AuSrSi [#187], Sn substitutional on Si, 1 in 8 by TM (remark: doubtful: it includes the strain energy of another functional's geometry) => substitutional energy -0.15 eV
CdSiSb<sub>2</sub> [#122] by GGA-PBEsol (remark: doubtful: the gap is so narrow that the bands may be inverted) => electron effective mass m* 0.02 m0
wurtz-kesterite ZnLi<sub>2</sub>GeSe<sub>4</sub>, Na substitutional on Li (site 1 of 2), 1 in 8 by r²SCAN+rVV10 => computed largest energy gap near the Fermi level 2.298 eV, computed occupied-unoccupied gap 2.298 eV [measured: undoped ZnLi2GeSe4 (Pc): band gap = 2.5 eV (powder, diffuse reflectance)]
ordered Sn<sub>0.25</sub>Ge<sub>0.75</sub> [#122], neutral Sn vacancy, 32-atom cell by HISS => electronic DOS in a window of about ±0.4 eV centered on the Fermi energy 0.148 states/eV per atom
ordered Cd<sub>0.25</sub>Zn<sub>0.75</sub>S<sub>0.75</sub>Te<sub>0.25</sub> [#8], (010) surface plane, 4.0 Å film by r²SCAN => conduction band minimum below the vacuum level 3.02 eV
SnTlCl<sub>3</sub> [#2], neutral Kr interstitial, 30-atom cell by GW (G0W0 from r²SCAN) => computed largest energy gap near the Fermi level 3.677 eV, computed occupied-unoccupied gap 3.677 eV
Nb4AuSiC2 [P-6m2], neutral C vacancy, 32-atom cell, from the pure elements by r²SCAN-L (remark: doubtful: it includes the strain energy of another functional's geometry) => E<sub>f</sub> 2.43 eV
γ-Nb<sub>4</sub>N<sub>3</sub> by rev-vdW-DF2 => electronic DOS in a window of about ±0.4 eV centered on the Fermi energy 0.415 states/eV per atom